First-principles data

PaCu₂Si₂ (space group I4/mmm, no. 139), compare: elements by LDA → volume in LDA 14.96 Å³ per atom, formation energy in LDA -0.475 eV per atom, largest moment on an atom in LDA 0.00 μB
AuInTe₂ (space group I-42d, no. 122), compare: mixture by LDA → volume in LDA 31.66 Å³ per atom, formation energy in LDA -0.158 eV per atom
BaFeO₄ (space group Pnma, no. 62), compare: mixture by LDA → volume in LDA 14.00 Å³ per atom, formation energy in LDA -2.019 eV per atom, largest moment on an atom in LDA 1.11 μB [experiment: volume = 15.08 Å³/atom (diffraction)]
Ta8CuAu3 (space group Pmmm), compare: mixture by LDA → volume in LDA 16.43 Å³ per atom, formation energy in LDA -0.100 eV per atom
Lu₂Hf₂N (space group P-3m1, no. 164), compare: mixture by LDA → volume in LDA 18.80 Å³ per atom, formation energy in LDA -0.800 eV per atom, largest moment on an atom in LDA 0.00 μB
ErNiSn (space group P6₃mc, no. 186), compare: structure by LDA (remark: 4f levels left out) → volume in LDA 18.87 Å³ per atom, formation energy in LDA -0.685 eV per atom [experiment: ErNiSn (Pnma): volume = 19.88 Å³/atom (diffraction)]
SrBeSi (space group P6₃/mmc, no. 194), compare: mixture by LDA → volume in LDA 20.29 Å³ per atom, formation energy in LDA -0.305 eV per atom
hexagonal diamond Si (space group P63/mmc), compare: elements by LDA → volume in LDA 19.69 Å³ per atom, formation energy in LDA 0.010 eV per atom [experiment: Si (Fd-3m): volume = 20.02 Å³/atom (diffraction)]